Simulation summary

formula, space group, system, method, remark, calculated bandgap [eV], observed
triclinic ordered Mg2ZrSn0.5Si0.5N4, "P1, triclinic", on the lattice of Mg4Ge2SnSiN8, DFT (PBE), -, 2.73, -
FeSi-type ruthenium monosilicide, -, -, PBEsol0, "doubtful: the step to a band edge, which was taken from another method's bands, may not hold here", 1.36, band gap = 0.26 eV (electrical transport)
PdPBr, P212121, -, TPSS, -, 0.19, -
sulvanite-type copper tantalum sulfide, "P-43m, cubic", -, DFT-LDA, -, 1.86, "optical gap = 2.7 eV (at an unstated temperature, by optical absorption)"
BiSb3Te6, -, "atomically thin sheet, +2% biaxial strain in its plane", HSEsol, -, 0.85, -
orthorhombic perovskite strontium zirconate, "Pnma, orthorhombic", -, HSE06@PBE, -, 5.71, -
tetragonal ordered Ba0.5Ca0.5Pd2As2, "I4/mmm, tetragonal", -, WC, -, 0.00, -
cubic PbTiO3, Pm-3m, -, PBEsol0, -, 3.48, -
rhombohedral GeBi2Te4, "R-3m, rhombohedral", -3% biaxial strain in the (0001) plane, DFT (PBE), -, 0.58, unstrained GeBi2Te4 (R-3m): band gap = 0.2 eV (0 K)
monoclinic lithium iron(III) pyrophosphate (LiFeP2O7), "P21, monoclinic", spins alternating (001) planes, hybrid DFT (HSE06), -, 3.77, "LiFeP2O7 (P21): optical gap = 2.58 eV (single crystal, absorption edge in optical transmission)"
tetragonal Ta2Nb2CN3, "P4/mmm, tetragonal", -, revTPSS, -, 0.00, -
trigonal Pb3Se2Te, "P-3m1, trigonal", +1.5% biaxial strain in the (0001) plane, DFT (r2SCAN), -, 0.69, -